Computed values

We ran r2SCAN on EuCN2 [Pnma] and found that its computed minimum direct band gap is 0.62 eV.

When Li1 Ni1 O4 P1 [Cmcm] is calculated with HSE06, the computed minimum direct band gap is 5.30 eV, the calculated density is 3.98 g/cm3 and the formation energy with respect to competing phases is 5 meV atom⁻¹. As measured, Li1 Ni1 O4 P1 (Pnma) has an optical gap of 5.1 eV (powder, main absorption edge in diffuse reflectance).

We ran HSE06 on Cd1 Cu2 Ge1 Te4 [I-42m] and found that its computed minimum direct band gap is 0.74 eV.

When As1 Cr1 S1 [P2_1/c] is calculated with r2SCAN, the computed minimum direct band gap is 0.88 eV.

When P1 Rh1 Zr1 [F-43m] is calculated with HSE06, the computed minimum direct band gap is 2.32 eV.

We ran HSE06 on Ni2 S4 Si1 [P4/nmm] and found that its computed minimum direct band gap is 2.30 eV.

We ran r²SCANh on La2AlO3N [Cmcm] (no spin) and found that its computed minimum direct band gap is 2.00 eV and its calculated density is 6.72 g/cm3.

When Na2H(BH4) [Pmc21] is calculated with HSE06, the computed minimum direct band gap is 5.40 eV.